Q: What does r2SCAN give for orthorhombic Au$_3$GaSi in Cmcm?
A: The optical dielectric constant (real part, 633 nm) is -0.97 and the imaginary permittivity ε″ at 633 nm is 13.

Task: estimate the HSE06 result for trigonal CoTa$_2$O$_6$ in P321.
Answer: calculated lowest direct bandgap 3.98 eV and calculated E$_g$^SOC 3.84 eV
Experimentally, CoTa2O6 (P42/mnm) has an optical gap of 3.22 eV (taking the gap as direct, at an unstated temperature, by diffuse reflectance, on a powder). Experimentally, CoTa2O6 (trirutile, P42/mnm) has a band gap of 3.22 eV (powder, UV-Vis diffuse reflectance).

Task: estimate the r2SCAN+U result for monoclinic Ba$_3$Mn$_2$TaO$_9$ in C2/m.
Answer: calculated lowest direct bandgap 1.02 eV and calculated E$_g$^SOC 1.00 eV

Task: estimate the r2SCAN result for Ba2PdGa10 in I4/mmm.
Answer: partial DOS of Ba 5d states at E$_F$ per eV and Ba atom 0.35, partial DOS of Pd 4d states at E$_F$ per eV and Pd atom 0.12, partial DOS of Ga 4s states at E$_F$ per eV and Ga atom 0.044 and partial DOS of Ga 4p states at E$_F$ per eV and Ga atom 0.25

Q: What does r2SCAN give for NdMn2Si2 in I4/mmm?
A: The max. spin moment in a sphere (excl. 4f moments) is 3.42 μB.

Task: estimate the r2SCAN+U result for monoclinic Na$_3$MnF$_7$ in Cm.
Answer: Mn 3d orbital occupancy per atom 4.6, DOS-weighted average of E − E$_{VBM}$ over occupied Mn 3d states -4.99 eV, F 2p orbital occupancy per atom 5.6 and DOS-weighted average of E − E$_{VBM}$ over occupied F 2p states -3.16 eV

Task: estimate the r2SCAN result for orthorhombic SrAgZn in Pnma.
Answer: N(E$_F$) 0.56 per eV per atom

Task: estimate the r2SCAN result for Ge2SbO6 in C2/c.
Answer: interband ε$_2$ at 0.5 eV 2.9, interband ε$_2$ at 0.75 eV 2.0, interband ε$_2$ at 1 eV 2.5, interband ε$_2$ at 1.25 eV 1.9, interband ε$_2$ at 1.5 eV 0.51 and interband ε$_2$ at 2 eV 0.02

Q: What does r2SCAN+rVV10 give for rhombohedral Sb$_8$Se$_9$ in R$\bar{3}$m?
A: The G-modulus is 21.1 GPa, the tensile modulus is 52.7 GPa, the ν is 0.25, the ρ is 5.92 g/cm^3, the bulk modulus B is 30.7 GPa and the universal elastic anisotropy index is 2.0.

Q: What does r2SCAN+rVV10 give for rock salt SrPo?
A: The CBM effective mass is 0.35 m_0.

Task: estimate the r2SCAN result for orthorhombic Sr$_2$BeUS$_5$ in Cmc2$_1$.
Answer: mean atomic volume 23.5 Å^3/atom

Q: What does r2SCAN+U give for monoclinic Li$_2$CuP$_2$O$_7$ in C2/c?
A: The convex hull distance ΔE$_{hull}$ is 0.0 meV atom⁻¹ and the ρ is 2.85 g/cm^3.

Q: What does r2SCAN give for MgSeO4 in Pnma?
A: The a-axis hole effective mass is 1.9 m_0, the hole eff. mass (c direction) is 2.2 m_0 and the b-axis hole mass m$_h$,b is 7.5 m_0.

Task: estimate the r2SCAN+rVV10 result for monoclinic K$_3$Ta$_2$S$_{11}$ in C2/c.
Answer: electron m* at 6° relative to the a axis 4.0 m_0, electron effective mass along the b axis 5.6 m_0 and electron effective mass at 6° from c* 13 m_0

Task: estimate the HSE06 result for RbPdUS3 in Cmcm.
Answer: calculated lowest direct bandgap 1.28 eV

Q: What does r2SCAN give for tetragonal Ta$_2$FePd in P4/mmm?
A: The interband ε$_2$ at 3 eV is 16 and the interband ε$_2$ at 5 eV is 12.

Q: What does r2SCAN give for Sc4GaO in Cmcm?
A: The ΔE$_f$ is -1.27 eV/atom.

Task: estimate the r2SCAN result for cubic Gd$_4$MgIr in F$\bar{4}$3m.
Answer: distance between the nearest gadolinium and iridium atoms 2.84 Å, distance between nearest magnesium atoms 3.10 Å and distance between the nearest gadolinium and magnesium atoms 3.36 Å

Task: estimate the r2SCAN result for orthorhombic YSc$_5$Rh$_6$ in Cmmm.
Answer: G-modulus 54.4 GPa, tensile modulus 145 GPa, ν 0.33, ρ 7.53 g/cm^3, bulk modulus B 143 GPa and universal elastic anisotropy index 0.01

Task: estimate the r2SCAN result for YVIr2Sb2 in Pmn21.
Answer: CBM effective mass 1.40 m_0

Q: What does r2SCAN give for Y2Ni2Ge in C2/c?
A: The lightness in the CIE L*a*b* color space is 76, the CIELAB red-green coordinate a* is 3, the b* value is 2 and the CIELAB chroma is 3.

Q: What does r2SCAN give for orthorhombic Sc$_4$PdAu$_3$ in Pmmm?
A: The absorption cross section per unit volume of a small sphere in water from 400 to 700 nm is 28 μm²/μm³ and the absorption cross section per unit volume of a small sphere in water from 700 to 1350 nm is 8.1 μm²/μm³.

Task: estimate the r2SCAN result for Sc2CoIr in P4/mmm.
Answer: distance between the nearest scandium and cobalt atoms 2.76 Å and distance between the nearest scandium and iridium atoms 2.76 Å

Task: estimate the r2SCAN+rVV10 shifted to the HSE06 gap result for monoclinic Na$_4$GaBr$_5$ in C2/m.
Answer: n$_b$(589 nm) 1.89, refractive index at 589 nm for light polarized almost perpendicular to the bc plane 1.90 and refractive index at 589 nm at 9° to the c axis 1.91